Mn3Sn (P63/mmc): theory against experiment

Lattice constant a: calculated: vdW-DF-cx 5.415 Å; RPBE 5.621 Å; B3LYP 6.009 Å; PBEsol 5.362 Å; r2SCAN0 6.033 Å; LDA 5.311 Å; HSEsol 5.876 Å; r2SCAN 5.801 Å; optB86b-vdW 5.444 Å; PBE 5.447 Å; PBE0 5.971 Å; r2SCANh 5.88 Å; HSE06 5.976 Å; revPBE 5.598 Å | expt.: 5.66 Å (Ni3Sn (D0_19) type, single-phase alloy near 21.4 at.% Sn, X-ray diffraction); 5.674 Å (Ni3Sn (D0_19) type, Sn-saturated at 475-635 C, X-ray diffraction); 5.665 Å (Ni3Sn (D0_19) type, Mn-saturated at 490-640 C, X-ray diffraction); 5.676 Å (Powder XRD of crushed crystals)
C66: calculated: optB88-vdW 61.5 GPa; HSE06 38.1 GPa; revPBE+D3 77.8 GPa; LDA 85.3 GPa; HSEsol 42.6 GPa; optB86b-vdW 68.1 GPa; AM05 89.3 GPa; PBEsol 87 GPa; rev-vdW-DF2 66.5 GPa; vdW-DF3-opt2 66.8 GPa; r2SCAN 40.6 GPa; PBE 66.7 GPa; PBE+D3 73.3 GPa; vdW-DF2 46.4 GPa | expt.: 50.8 GPa (hexagonal kagome, antiferromagnetic, single crystal, 300 K, resonant ultrasound spectroscopy)
C44: calculated: optB86b-vdW 34.4 GPa; vdW-DF-cx 35.8 GPa; PBEsol 36.8 GPa; HSE06 37.7 GPa; LDA 30.9 GPa; revPBE+D3 41 GPa; PBE 34.6 GPa; r2SCAN 41.9 GPa; vdW-DF2 25 GPa; BEEF-vdW 49.5 GPa; AM05 35.4 GPa; rVV10 34.9 GPa; BLYP 43.6 GPa; rev-vdW-DF2 33.4 GPa | expt.: 52 GPa (hexagonal kagome, antiferromagnetic, single crystal, 300 K, resonant ultrasound spectroscopy)